According to HSE06, Cd3BeSeTe3 (Pmm2) (using the Hg3BeSeTe3 cell parameters) has a nearest-neighbor distance averaged over all atoms of 2.564 angstrom and an average nearest-neighbor distance at the 4-coordinate Cd site of 2.772 angstrom. According to PBEsol, ScGa5N6 (P3m1) (on the lattice of ScAl5N6) has a calculated direct band gap of 2.473 eV. According to PET-OMat-S (machine-learned potential), TiSi3C4 (P3m1) (+1.6% uniaxial strain along [1-100]) has an energy relative to the unstrained structure of 3.236 meV/atom and an axial stress under uniaxial loading (tensile positive) of 5.731 GPa. According to PET-MAD-S 1.6+D3(BJ) (machine-learned potential), KMg4P3 (P4/mmm) has a B_0 of 33 GPa. According to MVS, BiAlTe3 (P2_1/m) has a conduction-band effective mass of 0.56 m_0. At the MACE-MPA-0 (machine-learned potential) level, ZnCd4SSe4 (Imm2) (shear strain of +3% between the [100] and [010] directions) (remark: without LO-TO splitting) shows a highest phonon wavenumber at q = 0 (without LO–TO splitting) of 256 cm⁻¹. At the LDA level, ScPdNiIn (F-43m) (remark: without LO-TO splitting) shows a highest phonon wavenumber at q = 0 (without LO–TO splitting) of 233 cm⁻¹. According to SevenNet-l3i5 (machine-learned potential), Nb6C2ON3 (Cm) (+2.4% biaxial strain parallel to (001), zero out-of-plane strain) has an energy relative to the unstrained structure of 26.51 meV/atom and a half-trace of the in-plane stress tensor (compression negative) of 14.11 GPa. At the HSE06 level, BaRhGe3 (Fmm2) shows an average DOS within approximately ±0.4 eV of the Fermi level of 0.354 states/eV per atom. According to PET-OMAD-S (machine-learned potential), HgCd2S2Se (R3m) (remark: without LO-TO splitting) has a highest phonon wavenumber at q = 0 (without LO–TO splitting) of 276 cm⁻¹. According to LAK, B2 CoGa (Pm-3m) (+1% biaxial strain in the (111) plane) has an average DOS within approximately ±0.2 eV of the Fermi level of 0.599 states/eV per atom, an average v_F of 2.379 10⁵ m/s, an energy relative to the unstrained structure of 2.881 meV/atom and a half-trace of the in-plane stress tensor (compression negative) of 3.273 GPa. According to r2SCAN+D3(BJ)-ATM, In2TeS (R3m) has an average DOS within approximately ±0.2 eV of the Fermi level of 0.171 states/eV per atom and an average v_F of 6.210 10⁵ m/s. At the PET-MAD-S 1.6+D3(BJ) (machine-learned potential) level, Ba2SrNP (P4/mmm) shows an E_form of -0.94 eV per atom. At the HSE06+D3(BJ) level, 4Hb-tantalum disulfide (biaxially strained by -1% in the (0001) plane) shows a lowest ω_opt(Γ) (< 0 if imaginary) of 26.46 cm⁻¹. At the AM05 level, ReAg8 (I4/mmm) (using the RePt8 cell parameters) shows a net magnetic moment μ of 0.15 μ_B/atom. According to SevenNet-l3i5 (machine-learned potential), CdZnAl3InO8 (Cm) has a polycrystalline shear wave velocity of 2.629 km s⁻¹ and a Debye temperature from elastic wave velocities of 394.5 K. According to SCAN0, calcium zinc oxysulfide (P6_3mc) (+0.75% strain applied along the [11-20] axis) has a calculated direct band gap of 5.033 eV. When CaZnOS (P63mc) is measured, the optical gap is 4.5 eV (the peak of the host exciton's band, not its onset, at 10 K, by luminescence excitation spectroscopy, on a powder). At the vdW-DF3-opt2 level, Mg2Be4S3Se3 (P3m1) shows an E_form of -1.10 eV per atom. At the PET-OMAD-S (machine-learned potential) level, copper indium diselenide (R3m) shows an E_form of -0.36 eV per atom. When CuInSe2 (I-42d) is measured, the formation enthalpy is -200 kJ/mol, or -0.52 eV/atom. According to optB86b-vdW, ScGaN2 (R-3m) (+2.4% strain applied along the [11-20] axis) has a calculated band-gap energy of 1.45 eV. At the OFR2 level, HfTaSi2 (P4/mmm) shows a calculated band-gap energy of 0.00 eV. At the PBEsol level, BeMg3SeTeS2 (Cm) (-0.8% strain applied along the [010] axis) shows a lowest ω_opt(Γ) (< 0 if imaginary) of 58.14 cm⁻¹, a mean electronic dielectric constant ε_∞ of 5.108 and an isotropically averaged refractive index n(λ → ∞) of 2.260. At the MN12-SX level, Zr3S5Te (P3m1) (ε = +3% along [11-20], all other strain components zero) shows an average DOS within approximately ±0.2 eV of the Fermi level of 0.098 states/eV per atom. According to PBEsol+SOC, B2 ScCu has an average DOS within approximately ±0.2 eV of the Fermi level of 0.673 states/eV per atom and an average v_F of 4.913 10⁵ m/s.